{"formula": "Mg₂PCl", "sg": "R3m", "case": "-2.4% biaxial strain in the (0001) plane", "xc": "DFT-PBE", "remark": "without LO-TO splitting", "maximum zone-center phonon frequency (no LO-TO splitting) [1/cm]": 426}
{"formula": "Sn2GeSi", "sg": "P3m1", "xc": "LAK", "remark": "without LO-TO splitting", "maximum zone-center phonon frequency (no LO-TO splitting) [1/cm]": 336}
{"formula": "Cu₅Li₃", "sg": "P3m1", "xc": "PET-OMat-S (machine-learned potential)", "remark": "without LO-TO splitting", "maximum zone-center phonon frequency (no LO-TO splitting) [1/cm]": 402}
{"formula": "rutile FeF2", "sg": "P42/mnm", "case": "+1% uniaxial strain along [001]", "xc": "DFT-PBEsol", "remark": "without LO-TO splitting", "maximum zone-center phonon frequency (no LO-TO splitting) [1/cm]": 487, "measured": "unstrained FeF2 (P42/mnm): highest zone-centre phonon = 494 cm⁻¹ (Raman)"}
{"formula": "elpasolite YLiCs₂Cl₆", "sg": "Fm3̄m", "xc": "DFT (LDA)", "remark": "without LO-TO splitting", "maximum zone-center phonon frequency (no LO-TO splitting) [1/cm]": 297}
{"formula": "4H-Ge", "xc": "optB88-vdW", "remark": "without LO-TO splitting", "maximum zone-center phonon frequency (no LO-TO splitting) [1/cm]": 263, "measured": "Ge (Fd-3m): highest zone-centre phonon = 301 cm⁻¹ (Raman spectroscopy)"}
{"formula": "Li₆SbBi", "sg": "R3̄m", "xc": "DFT-PBEsol", "remark": "without LO-TO splitting", "maximum zone-center phonon frequency (no LO-TO splitting) [1/cm]": 411}
{"formula": "ordered Sn₀.₅Si₀.₅C", "sg": "P3m1", "case": "-2.25% biaxial strain in the (0001) plane", "xc": "DFT (LDA)", "remark": "without LO-TO splitting", "maximum zone-center phonon frequency (no LO-TO splitting) [1/cm]": 822}
{"formula": "Au2GeO2", "sg": "C2/c", "xc": "DFT-PBE", "remark": "without LO-TO splitting", "maximum zone-center phonon frequency (no LO-TO splitting) [1/cm]": 499}
{"formula": "WSTe", "case": "ultrathin sheet, -1% biaxial strain in its plane", "xc": "PET-MAD-S 1.6+D3(BJ) (machine-learned potential)", "remark": "without LO-TO splitting", "maximum zone-center phonon frequency (no LO-TO splitting) [1/cm]": 386}
{"formula": "CuZrWO6", "sg": "P42nm", "xc": "PET-OMat-S (machine-learned potential)", "remark": "without LO-TO splitting", "maximum zone-center phonon frequency (no LO-TO splitting) [1/cm]": 798}
{"formula": "HgMg₂SeTe₂", "sg": "I4̄m2", "case": "+3.6% biaxial strain in the (001) plane", "xc": "PET-MAD-S 1.6 (machine-learned potential)", "remark": "without LO-TO splitting", "maximum zone-center phonon frequency (no LO-TO splitting) [1/cm]": 266}